silicon diphosphate (P6<sub>3</sub>/m), ε<sub>biax</sub> = +3% in the (0001) plane / DFT-LDA / calculated band gap 6.1 eV
Mg<sub>2</sub>H<sub>2</sub>O<sub>3</sub>, 2D sheet, both in-plane lattice constants changed by +3% / HSE06@PBE / calculated band gap 4.3 eV
PtIrAl (P3m1) / GGA-PBEsol / calculated band gap 0.0 eV
Li5In4 (P-3m1) / revTPSS / calculated band gap 0.0 eV
Mg<sub>3</sub>CdZn<sub>4</sub>O<sub>8</sub> (Pm), +2% uniaxial deformation along [001] / r2SCANh / calculated band gap 2.2 eV
sodium indate (R-3m), (0001) biaxial strain, ε<sub>∥</sub> = +2.4%, ε<sub>⊥</sub> = 0 / HSE06@PBE / calculated band gap 3.0 eV [measured: unstrained NaInO2 (R-3m): band gap = 3.85 eV (powder, diffuse reflectance)]
zinc-blende InP (F-43m), -4.5% biaxial strain in the (001) plane / GW (G0W0@PBE) / calculated band gap 1.0 eV [measured: unstrained InP (zinc blende, F-43m): band gap = 1.34 eV (300 K)]
GeHfO<sub>4</sub> (F-43m) / r²SCAN / calculated band gap 5.1 eV
Pb2TiSnO6 (Amm2) / r²SCAN / calculated band gap 2.6 eV
NbSeI2, sheet, +1.2% biaxial strain in its plane / GGA-PBE / calculated band gap 0.7 eV
ordered Ge<sub>0.5</sub>Si<sub>0.5</sub>O<sub>2</sub> (Cc), (001) biaxial strain, ε<sub>∥</sub> = +1.6%, ε<sub>⊥</sub> = 0 / PBE0@PBE / calculated band gap 6.8 eV
KAgBr<sub>2</sub> (P-3m1), lattice parameters set to KAgCl<sub>2</sub> values / DFT-LDA / calculated band gap 2.7 eV
ordered AlSe<sub>0.5</sub>S<sub>0.5</sub> (P-6m2), ε<sub>biax</sub> = +2.25% in the (0001) plane / HSE06@PBE / calculated band gap 1.8 eV
AlVTe<sub>4</sub> (P-6m2), lattice parameters set to GaVTe<sub>4</sub> values / PBE+D3(BJ) / calculated band gap 0.0 eV
C15 ZrZn<sub>2</sub>, at p = 2 GPa / WC / calculated band gap 0.0 eV [measured: ZrZn2 (Fd-3m) at ambient pressure: band gap = 0 eV (a metal, no gap)]
Cs2SeBr6 (Fm-3m) / GGA-PBE / calculated band gap 1.5 eV